An isolated sheet of Sn4STe7 (at the lattice parameters of Mo4STe7) was studied in DFT-PBE, where its average nearest-neighbor distance ⟨dNN⟩ equals 2.870 Å, its thickness between the outermost atoms equals 16.06 Å and its average distance from the Sn site to its 8 nearest neighbors equals 3.193 Å.

MoGeSi (space group I4mm) (+4.5% uniaxial strain along [110]) was studied in PET-OMAD-S (machine-learned potential), where its average volume per atom equals 14.5 Å³ per atom.

ZnSiO3 (space group R32, no. 155) was studied in DFT-r2SCAN (remark: doubtful), where its mh* (harmonic average over directions) equals 1.311 m_e.

Fe2CoNi (space group P4/mmm, no. 123) (at the lattice parameters of Fe2CoPd) was studied in DFT-PBE, where its DOS at the Fermi level equals 1.092 states/eV per atom, its Fermi-surface average of vF equals 3.227 10⁵ m/s, its spin polarization around the Fermi energy equals -69.62 % and its maximum spin magnetic moment on a single atom equals 2.738 μ_B.

A sheet of BiSbS3 (-1.5% uniaxial strain in its plane, at right angles to a shortest lattice vector) was studied in DFT-PBE (remark: doubtful), where its electron affinity χ equals 5.21 eV.

Within GFN1-xTB (tight binding), In6P5As (space group C222, no. 21) is found to have an incompressibility of 65 GPa.

Within DFT (LDA), CdBeSeTe (space group Pmm2, no. 25) is found to have a ρ of 5.639 g/cm³, an average nearest-neighbor distance ⟨dNN⟩ of 2.404 Å, a unit-cell parameter a of 3.990 Å, a unit-cell parameter b of 4.074 Å, a lattice parameter c of 5.942 Å and an average distance from the Be site to its 4 nearest neighbors of 2.360 Å.

Within DFT-PBEsol, Sr2TiNbO6 (space group P4/mmm) (on the lattice of Sr2ZrNbO6) is found to have an average nearest-neighbor distance ⟨dNN⟩ of 2.187 Å and an average distance from the Ti site to its 6 nearest neighbors of 2.039 Å.

Cd3BeS3Se (space group R3m, no. 160) was studied in DFT-PBEsol, where its incompressibility equals 66 GPa.

VNbO4 (space group Cmmm, no. 65) was studied in HSEsol, where its maximum spin magnetic moment on a single atom equals 1.470 μ_B.

Within HSE06@PBE, Ga6AlP2As5 (space group Cm, no. 8) (+1% [100] uniaxial strain, lateral dimensions fixed) (remark: doubtful: the k-mesh, or the interpolation on it, may be too coarse) is found to have a computed min. direct gap of 1.381 eV.

Within LAK, B2 YIr is found to have an average volume per atom of 20.7 Å³ per atom. Experiment gives YIr (Pm-3m) a volume of 19.65 Å³/atom (diffraction).